* AlN (aluminium nitride): r2SCAN calculated band gap 4.94 eV [experimental value: band gap 6.28 eV (hexagonal, 0 K)]
* 2H-carborundum, +2.25% shear strain between [0001] and [11-20]: PBEsol mean distance to the nearest neighbour 1.877 Å, shortest distance from Si to its first shell of neighbours 1.877 Å, longest distance from Si to its first shell of neighbours 1.896 Å
* CuRh3 (#221): PBE transverse speed of sound in a polycrystal 2.860 km/s, elastic Debye temperature 397.4 K
* BeZnS2 (#156): PBEsol volume 16.7 Å³/atom
* MgAl (#227), on the lattice of LiAl: PBEsol lowest optical phonon at the zone centre (negative if imaginary) 243.6 cm⁻¹
* BaGeF6 (barium fluorogermanate) (#166): WC volume 13.7 Å³/atom [experimental value: volume 13.63 Å³/atom (diffraction)]
* L10 AuCu (P4/mmm): PBEsol density 15.22 g/cm³, mean distance to the nearest neighbour 2.676 Å, lattice constant a 2.826 Å, lattice constant c 3.560 Å, mean distance from the Au site to its 12 nearest neighbours 2.726 Å [experimental value: a = 2.8, c = 3.67 Å (diffraction); AuCu (tetra-auricupride, P4/mmm): density 15.03 g/cm³]
* zinc blende ZnO, -2% biaxial strain in the (111) plane: PBEsol bulk modulus 160 GPa [experimental value: unstrained ZnO (P63mc): bulk modulus 143 GPa]
* vacancy-ordered double perovskite cesium hexachlorotungstate(IV): PBEsol (remark: without LO-TO splitting) highest zone-center phonon 341 cm-1 [experimental value: highest zone-centre phonon 345 cm⁻¹ (powder, Raman)]
* body-centered cubic elemental potassium: PBE+D4 density of states within about 0.2 eV of the Fermi level 0.733 states/eV per atom, mean Fermi velocity 8.373 10⁵ m/s, Drude plasma energy (mean over directions) 4.247 eV, resistivity times mean free path, ρλ (mean over directions) 21.61 10⁻¹⁶ Ω m² [experimental value: plasma energy 3.84 eV (300 K, extrapolated from infrared, Drude fit from infrared)]
* Nb2AlC MAX phase (#194): PBEsol formation energy -0.59 eV/atom
* Mo (molybdenum): PET-OMAD-S (machine-learned potential) volume 15.3 Å³/atom [experimental value: volume 15.59 Å³/atom (diffraction)]
* NbWMoNi (#216): r2SCAN volume 15.1 Å³/atom
* VNbCN (R3m): PBEsol density 7.209 g/cm³, mean distance to the nearest neighbour 2.098 Å, lattice constant a 3.031 Å, lattice constant c 14.76 Å, mean distance from the V site to its 6 nearest neighbours 2.102 Å
* Hf2Au (#139), +2.4% biaxial strain in the (001) plane, other dimensions held: PBEsol resistivity at 300 K 38.3 μΩ cm
* SrAlSi (#187): PBE volume 24.9 Å³/atom
* α-lithium metagallate, on the lattice of LiRhO2: WC calculated smallest direct gap 3.066 eV [experimental value: unstrained LiGaO2 (orthorhombic, Pna21): band gap 5.6 eV]
* Rb (Im-3m), at 8 GPa: r2SCAN density of states within about 0.2 eV of the Fermi level 0.978 states/eV per atom, mean Fermi velocity 5.282 10⁵ m/s
* ordered Sc0.5In0.5N (#123): PET-MAD-S 1.6 (machine-learned potential) (remark: without LO-TO splitting) highest zone-center phonon 518 cm-1
* NiAs-type palladium monotelluride, at 3 GPa: PET-OMAD-S (machine-learned potential) lowest optical phonon at the zone centre (negative if imaginary) 90.78 cm⁻¹
* CaIn2 (#194): PBE volume 27.7 Å³/atom
* GaN (gallium mononitride): PBEsol volume 11.4 Å³/atom [experimental value: volume 11.52 Å³/atom (diffraction)]
* Ti3Ta3Al2 (#155): PBE volume 17.2 Å³/atom
* strontiofluorite (strontium difluoride): LDA (remark: without LO-TO splitting) highest zone-center phonon 303 cm-1 [experimental value: highest zone-centre phonon 383 cm⁻¹ (fluorite, 300 K)]
* D022 tantalum trialuminide (#139): PET-OMat-S (machine-learned potential) shear modulus (Hill average) 87.69 GPa, Young's modulus (Hill average) 214.9 GPa, elastic constant C11 211.8 GPa, elastic constant C12 106.2 GPa, elastic constant C13 70.15 GPa, elastic constant C33 256.6 GPa
* graphite (carbon) (#194): rev-vdW-DF2 shear modulus (Hill average) 118.5 GPa, Young's modulus (Hill average) 285.3 GPa, elastic constant C11 1069 GPa, elastic constant C12 184.5 GPa, elastic constant C13 -4.20 GPa, elastic constant C33 42.92 GPa [experimental value: shear modulus 9.7 GPa (graphite, polycrystal, 298 K, isotropic graphite, extrapolated to zero porosity), Young's modulus 1000 GPa (graphite, single crystal, whisker, tensile modulus along whisker axis), C11 1060 GPa (graphite, 298 K, highly ordered pyrolytic graphite, in air), C12 180 GPa (graphite, single crystal, 293 K), C13 15 GPa (graphite, velocity of sound), C33 36.5 GPa]
* zinc-blende CdTe (F-43m), +0.5% biaxial strain in the (001) plane: PBEsol density 5.783 g/cm³, mean distance to the nearest neighbour 2.818 Å, shortest distance from Te to its first shell of neighbours 2.818 Å, longest distance from Te to its first shell of neighbours 2.818 Å, strain normal to the (001) plane -0.679 % [experimental value: unstrained CdTe (F-43m): density 5.85 g/cm³ (300 K)]
* PtCoO2 delafossite, +3% biaxial strain in the (0001) plane: r2SCAN (remark: doubtful) density of states within about 0.2 eV of the Fermi level 0.096 states/eV per atom, Drude plasma energy (along c) 0.124 eV, resistivity times mean free path, ρλ (along c) 33850 10⁻¹⁶ Ω m²
* inverse perovskite Sc3AlC: PET-OMAD-S (machine-learned potential) (remark: without LO-TO splitting) highest zone-center phonon 450 cm-1
* TiSiC2 (#160): PBE0 calculated band gap 2.79 eV
* CuBr (copper monobromide) (#186): r2SCAN0 calculated smallest direct gap 3.217 eV [experimental value: CuBr (F-43m): band gap 2.94 eV (298 K)]
* KMgH3 (Pm-3m), -2.25% uniaxial strain along [111]: PBEsol longitudinal speed of sound in a polycrystal 6.954 km/s, transverse speed of sound in a polycrystal 4.439 km/s, elastic Debye temperature 629.4 K